mBEEF gives TaW2B6 in R-3m, rhombohedral (-1.5% strain applied along the [11-20] axis) an average DOS within approximately ±0.2 eV of the Fermi level of 0.300 states/eV per atom, an energy relative to the unstrained structure of 3.408 meV per atom and an applied uniaxial stress (σ > 0 for tension) of -8.332 GPa.
HISS+SOC gives IrNi in R-3m, rhombohedral a computed E_g of 0.00 eV.
DFT (PBEsol) gives MgCdZnSe3 in Imm2, orthorhombic (remark: doubtful) a mean electronic dielectric constant ε_∞ of 6.482 and a n_∞ (orientational average) of 2.546.
r2SCAN meta-GGA gives InPSSe3 in P1, triclinic a polycrystalline transverse sound velocity of 1.706 km/s and a θ_D^el of 185.9 K.
DFT (PBEsol) predicts that Pt2Mo-type VNi2 in Immm, orthorhombic (+3% axial strain along [001] at fixed cross-section) has an average DOS within approximately ±0.2 eV of the Fermi level of 0.855 states/eV per atom, an average electron speed at the Fermi level of 3.458 10⁵ m/s, an energy relative to the unstrained structure of 11.91 meV per atom and an applied uniaxial stress (σ > 0 for tension) of 11.08 GPa.
OFR2 gives Ti2ZnN in Cmcm, orthorhombic (remark: doubtful: it includes the strain energy of another functional's geometry) a ΔH_f of -1.20 eV/atom.
DFT (PBEsol) predicts that ZnInGaTe4 in I-4 has a V/N of 31.1 Å³/atom.
HSE06 hybrid DFT predicts that TaNiGa in F-43m has a length of lattice vector a of 5.696 Å, a density of 11.12 g cm⁻³, a mean nearest-neighbour distance of 2.466 Å, a minimum first-shell distance around Ga of 2.466 Å and a maximum first-shell Ga–neighbour separation r_max of 2.466 Å.
rev-vdW-DF2 predicts that Mg4Hg2Se2TeS3 in C2, monoclinic has a computed direct band gap of 1.200 eV.
r2SCAN meta-GGA gives Ta3Au in P4/mmm, tetragonal a density of 17.26 g cm⁻³, a mean nearest-neighbour distance of 2.838 Å, a length of lattice vector a of 3.375 Å, a c of 6.249 Å and a mean distance between the tantalum site and the 14 closest atoms of 3.035 Å.
OFR2 predicts that Sr4MnCuO6 in C2/m (remark: doubtful: it includes the strain energy of another functional's geometry) has an enthalpy of mixing ΔH_mix from the Immm end members Sr2CuO3 and Sr2MnO3 of -3.029 meV per atom.
r2SCAN+D3(BJ)-ATM gives K2GaInO4 in P2/m a low-frequency dielectric constant of 12.0.
HSE06 hybrid DFT gives Li2O in P-3m1 a computed E_g of 3.55 eV. In experiments on Li2O (Fm-3m), the band gap is 8.0 eV.
r2SCAN meta-GGA gives YSc2In2N5 in Cm a mean electronic dielectric constant ε_∞ of 8.380 and a n_∞ (orientational average) of 2.895.
r2SCAN+rVV10 gives PtSnS2Se in C2/m (remark: doubtful) a m_e* of 0.36 m₀.
HSE06 hybrid DFT predicts that YbPd2Si2 in I4/mmm (on the lattice of YbNi2Si2) has an average DOS within approximately ±0.2 eV of the Fermi level of 0.443 states/eV per atom.
DFT-LDA predicts that Rb2SiSe3 in P-1 (remark: doubtful: it includes the strain energy of another functional's geometry) has a ΔH_f of -0.95 eV/atom.
AM05 gives Pd2Cu3In3 in P-62m (on the lattice of Pd2Au3In3) an average DOS within approximately ±0.2 eV of the Fermi level of 0.242 states/eV per atom.
mBJ predicts that In2SnTe5 in P1, triclinic has a harmonic mean of the directional hole effective masses of 0.552 m₀.
r2SCAN+rVV10 gives CaMg2Ag4 in I4/mmm, tetragonal a ΔH_f of -0.21 eV/atom.
vdW-DF2 gives Sb2STeSe in P2/m, monoclinic a Hill-averaged shear modulus G_H of 14.62 GPa, a Young's modulus (Voigt–Reuss–Hill average) of 36.88 GPa, a largest normal-mode wavenumber at the simulation cell's Brillouin-zone center of 186.0 cm⁻¹, an enthalpy of mixing ΔH_mix from the R-3m end members Sb2STe2 and Sb2SSe2 of 1.799 meV per atom and a Poisson's ratio (Voigt–Reuss–Hill average) of 0.261.
r2SCAN meta-GGA gives Zr3In in Pm-3n, cubic an average DOS within approximately ±0.2 eV of the Fermi level of 1.056 states/eV per atom.
DFT (PBEsol) predicts that stannite-type CuMn2InSe4 in I-42m, tetragonal ((001) plane strained biaxially by -2.25%) has a maximum spin magnetic moment on a single atom of 3.970 Bohr magnetons, an energy relative to the unstrained structure of 3.736 meV per atom and a mean in-plane stress σ_∥ (positive = tensile) of -1.136 GPa.
PBEsol+D3(BJ) predicts that LiMgP in R-3m, rhombohedral (remark: doubtful: the result may have an error that comes from the set-up or the analysis) has a harmonic mean of the directional hole effective masses of 0.512 m₀.
DFT (PBEsol) gives Ca4PSbBr2 in P2/m, monoclinic a bulk modulus B of 33 GPa.
DFT (PBEsol) gives WNb5C6 in P-6m2, hexagonal a computed E_g of 0.00 eV.
r2SCAN+rVV10 gives SnGe2Si2 in R3m, rhombohedral a computed E_g of 0.17 eV.
DFT (PBEsol) gives LaRhNiZn in R3m an intrinsic resistivity at 300 K of 33.0 μΩ cm.
DFT-LDA gives Pt2Ag2Zn in I4/mmm (remark: without LO-TO splitting) a maximum zone-center phonon frequency (no LO-TO splitting) of 231 cm⁻¹.
GW (G0W0@PBEsol) predicts that ZnTe in F-43m (+3% shear strain between [110] and [001]) has a computed E_g of 2.03 eV. When unstrained ZnTe (F-43m) is measured, the band gap is 2.26 eV.
MS-PBEl gives Cs2ZnF5 in P4/mmm a computed E_g of 0.00 eV.
DFT (PBEsol) gives NiSi2 in Fm-3m (+2% uniaxial strain along [110]) a lowest zone-centre optic mode frequency (negative when imaginary) of 297.7 cm⁻¹, a λ_e-ph of 0.273 and an electron mean free path at 300 K of 13.31 nm.